Calculated properties

Ba1 I1 P1 Pb1 (Pmm2, no. 25); TPSS; V/N: 49.1 A^3/atom
Mo₂GaC MAX phase, -0.75% biaxial strain in the (0001) plane; PBEsol; V/N: 12.9 A^3/atom
barium yttrium niobate (Fm-3m, no. 225), +0.75% biaxial strain in the (001) plane; PET-MAD-S 1.6 (machine-learned potential); V/N: 15.3 A^3/atom; vs experimental value: unstrained Ba2YNbO6 (Fm-3m): volume 14.99 Å³/atom (diffraction)
MoRe2O9 (P4/mmm); MACE-MPA-0 (machine-learned potential); V/N: 13.8 A^3/atom
ordered Sn₀.₇₅Ge₀.₂₅O₂ (P2, no. 3); PBEsol; V/N: 11.3 A^3/atom
RuAgCu (Imm2), at 3 GPa; PET-OMat-S (machine-learned potential); V/N: 14.4 A^3/atom
hexagonal perovskite cesium magnesium trichloride, +1% biaxial strain in the (0001) plane; LDA; V/N: 25.8 A^3/atom
O6 Si1 Sn1 Zn2 (R3, no. 146), +2.4% biaxial strain in the (0001) plane; PBEsol; V/N: 10.5 A^3/atom
Mo3 N4 Zr1 (P2/m, no. 10); PET-MAD-S 1.6 (machine-learned potential); V/N: 10.6 A^3/atom
BaTiO3 (Amm2), -2.4% biaxial strain in the (001) plane; PBEsol; V/N: 12.4 A^3/atom; vs experimental value: unstrained BaTiO3 (Amm2): volume 12.85 Å³/atom (diffraction)
Hf1 Mo2 N6 W3 (P-3m1, no. 164), at 4 GPa; LDA; V/N: 9.9 A^3/atom
ordered Ge₀.₇₅Sn₀.₂₅ (P3m1, no. 156); PBE; V/N: 27.3 A^3/atom